First-principles data

With DFT-PBEsol, we obtain for trigonal C₅Si₄Zr in #156 an atomic volume of 11.4 Å³ per atom.
Calculations on Sr2RuBiO6 in P4/mmm with DFT-PBE (remark: doubtful) yield an atomic volume of 15.1 Å³ per atom.
In the lab, CdI2 (P3m1) shows a volume of 35.47 Å³/atom (diffraction). With rVV10, we obtain for rhombohedral CdI₂ in #166 an atomic volume of 36.5 Å³ per atom.
With DFT-PBEsol, we obtain for TaWO4 in Cmmm an atomic volume of 11.3 Å³ per atom.
Calculations on rhombohedral AlMg in #166 (-2% uniaxial strain along [1-100]) with DFT-PBE yield an atomic volume of 19.5 Å³ per atom.
Calculations on tetragonal O₆SnSr₂Zr in #83 (-1% biaxial strain in the (001) plane) with MACE-MPA-0+D3(BJ) (machine-learned potential) yield an atomic volume of 13.6 Å³ per atom.
With DFT-PBEsol, we obtain for hexagonal InSe in #194 an atomic volume of 24.7 Å³ per atom.
Calculations on LuYNi4Si4 in C2/m (+1.5% biaxial strain in the (001) plane) with DFT-PBE yield an atomic volume of 15.1 Å³ per atom.
Calculations on SnGe in R3m (+0.5% biaxial strain in the (0001) plane) with DFT-PBEsol yield an atomic volume of 28.9 Å³ per atom.
Calculations on BaMnPAs in I4/mmm with DFT-PBEsol yield an atomic volume of 22.2 Å³ per atom.
Calculations on monoclinic CN₂Nb₄Ta₂ in #5 (+1% uniaxial strain along [001]) with DFT-PBEsol yield an atomic volume of 13.5 Å³ per atom.
Experimentally, NaS2Yb (R-3m) has a volume of 21.68 Å³/atom (293 K, diffraction). With DFT-PBEsol, we obtain for rhombohedral NaS₂Yb in #166 an atomic volume of 21.3 Å³ per atom.
Calculations on cubic Cs₂F₆MoNa in #225 (-1.2% biaxial strain in the (111) plane) with PET-OMat-S (machine-learned potential) yield an atomic volume of 18.1 Å³ per atom.
With DFT-PBEsol, we obtain for monoclinic GeO₈SiSn₂ in #6 (-1.5% biaxial strain in the (001) plane) an atomic volume of 10.2 Å³ per atom.
Calculations on orthorhombic AlB₂InP₄ in #38 (-1% uniaxial strain along [001]) with DFT-PBEsol yield an atomic volume of 16.5 Å³ per atom.
In the lab, unstrained I6PtRb2 (Fm-3m) shows a volume of 39.20 Å³/atom (diffraction). With PET-MAD-S 1.6+D3(BJ) (machine-learned potential), we obtain for vacancy-ordered double perovskite I₆PtRb₂ (+1.5% biaxial strain in the (001) plane) an atomic volume of 39.1 Å³ per atom.
With DFT (LDA), we obtain for rhombohedral Al₂C₃Ti₅ in #166 (+3% biaxial strain in the (0001) plane) an atomic volume of 13.2 Å³ per atom.
Calculations on orthorhombic AlBi₂In in #38 with DFT-r2SCAN yield an atomic volume of 28.4 Å³ per atom.
Calculations on rhombohedral S₄SeZn₅ in #160 with PET-OMat-S (machine-learned potential) yield an atomic volume of 20.9 Å³ per atom.
Calculations on La2ScAlO6 in P4/mmm (at 2 GPa) with CHGNet 0.3.0 (machine-learned potential) yield an atomic volume of 12.1 Å³ per atom.
With PBE+D3(BJ), we obtain for monoclinic PtS₄V in #10 (at 2 GPa) an atomic volume of 16.7 Å³ per atom.
Calculations on hexagonal NbSe₂Te₂W in #187 (-0.5% uniaxial strain along [11-20]) with rev-vdW-DF2 yield an atomic volume of 23.4 Å³ per atom.
With DFT-PBE, we obtain for tetragonal FeNi₆Pt in #123 (+0.75% uniaxial strain along [001]) an atomic volume of 11.7 Å³ per atom.
When BaPbO3 (C2/m) is measured, the volume is 15.47 Å³/atom (diffraction). With DFT-PBE, we obtain for cubic BaPbO3 in Pm-3m an atomic volume of 17.0 Å³ per atom.
Experimentally, O3SrZr (Pnma) has a volume of 13.79 Å³/atom (diffraction). Calculations on orthorhombic O₃SrZr in #38 with DFT-PBEsol yield an atomic volume of 14.1 Å³ per atom.
With MACE-MPA-0 (machine-learned potential), we obtain for half-Heusler IrMnSb an atomic volume of 19.0 Å³ per atom.
Calculations on tetragonal Al₂Mn₂PbSn in #99 with DFT (LDA) yield an atomic volume of 16.8 Å³ per atom.
Calculations on Cs2CuInI6 in Fm-3m (at 1 GPa) with DFT-PBE yield an atomic volume of 39.1 Å³ per atom.
With PBE+D3(BJ), we obtain for monoclinic Hf₃S₈Zr in #12 (+1% uniaxial strain along [001]) an atomic volume of 21.7 Å³ per atom.
Calculations on VSnSe4 in P-3m1 (-3.6% biaxial strain in the (0001) plane) with PBE+D3(BJ) yield an atomic volume of 21.6 Å³ per atom.
In the lab, unstrained As (R-3m) shows a volume of 21.33 Å³/atom (78 K, diffraction). Calculations on gray As in R-3m (+2.4% uniaxial strain along [1-100]) with PBE+D3(BJ) yield an atomic volume of 21.1 Å³ per atom.
In the lab, KO (Cmce) shows a volume of 19.10 Å³/atom (diffraction). With LAK, we obtain for hexagonal KO in #189 an atomic volume of 17.9 Å³ per atom.